Crystal  Space group  System  Method  Remark  Result  lab value
monoclinic AlCl₆Ni  C2/m  +1.5% (100) biaxial strain  HSEsol  -  net magnetic moment 0.1 μB/atom  -
Pt2Si3  P63/mmc  -  PBEsol+SOC  -  density of states within about 0.2 eV of the Fermi level 0.297 states/eV per atom  -
CoPd4In3  P2/m  +1.6% biaxial strain in the (001) plane  HSE12  -  calculated band gap 0.0 eV  -
monoclinic HfN₆Y₅  C2/m  -  MACE-MPA-0 (machine-learned potential)  -  volume 14 Å³/atom  -
monoclinic ordered Mg₀.₅Zn₀.₅O  Cm  -1.6% (001) biaxial strain  r2SCAN  -  volume 12 Å³/atom  -
monoclinic Ca₂Pt₆Si  C2/m  -  PBEsol  -  density of states within about 0.2 eV of the Fermi level 0.347 states/eV per atom; shear modulus (Hill average) 60.09 GPa; Young's modulus (Hill average) 160.7 GPa; Poisson's ratio (Hill average) 0.337; longitudinal speed of sound in a polycrystal 4.235 km/s; transverse speed of sound in a polycrystal 2.099 km/s  -
triclinic ordered Ta₁.₅Nb₀.₅O₅  P1  ε_[100] = +1.5%, uniaxial  r2SCAN  -  volume 12 Å³/atom  -
rhombohedral ordered Hg₀.₂₅Mg₀.₇₅S₀.₇₅Te₀.₂₅  R3m  with the lattice vectors of HgCd₃S₃Te  r2SCAN  -  bulk modulus 37 GPa  -
cubic Hg₂LaTl  Fm3̄m  -  PET-MAD-S 1.6 (machine-learned potential)  -  lowest optical phonon at the zone centre (negative if imaginary) 70.83 cm⁻¹  -
hexagonal SiS₂ (silicon disulfide)  P6₃/mmc  -  LDA  -  volume 17 Å³/atom  SiS2 (I-42d): volume = 21.34 Å³/atom (diffraction)
monoclinic CsSe₂Ti  C2/c  -3% (100) biaxial strain  MGGAC  -  net magnetic moment 0.3 μB/atom  -
MnReIr8  P4/m  spins 120° spiral  HSE06  -  calculated band gap 0.0 eV  -
monoclinic NbTe₄Ti₂  C2/m  +2.25% (001) biaxial strain  PBEsol  -  volume 24 Å³/atom  -
cubic Fe₄HfPd  F4̄3m  -  r2SCAN  -  elastic constant C44 90.49 GPa; largest spin moment on one atom 2.651 μB; Poisson's ratio (Hill average) 0.284; longitudinal speed of sound in a polycrystal 5.161 km/s; transverse speed of sound in a polycrystal 2.834 km/s; elastic Debye temperature 393.0 K  -
triclinic BaGeK₂SSe₃  P1  -  GW (G0W0 from r²SCAN)  -  calculated band gap 3.7 eV  -
Pb5Se7  C2/m  -  LDA  doubtful: it includes the strain energy of another functional's geometry  formation energy -0.3 eV/atom  -
AlB2-type niobium diboride  P6/mmm  -  PBEsol+DMFT  -  largest lasting moment of a d shell in the paramagnet 0.056 μB; largest instantaneous moment of a d shell 1.677 μB; mass enhancement of the quasiparticles 1.064  -
Sc5Sb4Te  I4/m  -  r2SCAN  -  bulk modulus 70 GPa  -
tetragonal Al₄Mn₃PdY₂  P4̄m2  -  PET-OMat-S (machine-learned potential)  doubtful: it relaxed to a cell whose proportions differ from the given one's by over 8%; without LO-TO splitting  highest zone-center phonon frequency 340 cm-1  -
orthorhombic AlCuRu  Imma  -  PBEsol  -  lattice constant a 4.620 Å; lattice constant b 4.983 Å; lattice constant c 6.616 Å; density 8.355 g/cm³; mean distance to the nearest neighbour 2.459 Å  -
Ba4Au2SbP  P2/m  -  r2SCAN  -  elastic Debye temperature 147.4 K  -
orthorhombic HfNTi₂  Cmmm  -  PBEsol  -  transverse speed of sound in a polycrystal 3.433 km/s; elastic Debye temperature 465.6 K  -
cubic AgHgLa₂  Fm3̄m  -  SG4  -  calculated band gap 0.0 eV  -
high-temperature barium metasilicate  -  -  r²SCAN-L  -  median energy of the optical transitions 11.19 eV  -